RbCd(SCN)3 (P21/c): theory against experiment

Volume. Calculations give 22.1 Å³/atom with r2SCAN and 23.26 Å³/atom with HSE06. Measurements give 21.67 Å³/atom (diffraction).